First-principles data

crystal & space group & system & method & remark & mean atomic volume [A^3/atom] & expt. \\
\hline
γ-indium monoselenide & R3m, #160 & - & PET-OMAD-S+D3(BJ) (machine-learned potential) & - & 27 & - \\
trigonal Zn$_{2}$Pb$_{3}$SnS$_{6}$ & P3m1, #156 & - & vdW-DF2 & doubtful: this method may have relaxed the cell to another structure than the given one & 27 & - \\
trigonal ordered Ta$_{0.5}$Nb$_{0.5}$S$_{2}$ & P$\bar{3}$m1, #164 & -2% (0001) biaxial strain & rVV10 & - & 19 & - \\
orthorhombic AgHgSI & Pmma, #51 & +1.6% (001) biaxial strain & DFT (PBEsol) & doubtful: it relaxed to a cell whose proportions differ from the given one's by over 8% & 28 & unstrained AgHgSI (Pmma): volume = 29.06 Å³/atom (diffraction) \\
zircon-type hafnium silicate & - & +0.5% (001) biaxial strain & hybrid DFT (HSE06) & - & 11 & unstrained HfSiO4 (I41/amd): volume = 10.73 Å³/atom (diffraction) \\
monoclinic tantala & C2/m, #12 & +1.6% uniaxial deformation along [001] & hybrid DFT (HSE06) & - & 18 & unstrained Ta2O5 (Pmmm): volume = 12.73 Å³/atom (diffraction) \\
monoclinic VMo$_{2}$S$_{4}$ & C2/m, #12 & +2.4% uniaxial deformation along [001] & DFT (PBEsol) & - & 15 & unstrained VMo2S4 (C2/m): volume = 16.03 Å³/atom (diffraction) \\
orthorhombic Ti$_{3}$Sb & Cmcm, #63 & - & DFT (PBEsol) & - & 17 & Ti3Sb (Pm-3n): volume = 17.76 Å³/atom (diffraction) \\
Ti2PdNi3Al2 & P3m1 & -2% uniaxial strain along [1-100] & EAM (force field) & - & 15 & - \\
cubic Rb$_{3}$NbTe$_{4}$ & I$\bar{4}$3m, #217 & - & BEEF-vdW & - & 46 & - \\
BaCa3Ge4O12 & Pm & -1.2% biaxial strain in the (100) plane & DFT (PBEsol) & - & 11 & - \\
monoclinic copper monosulfide & C2/m, #12 & - & DFT (r2SCAN) & - & 16 & CuS (P63/mmc): volume = 16.97 Å³/atom (diffraction) \\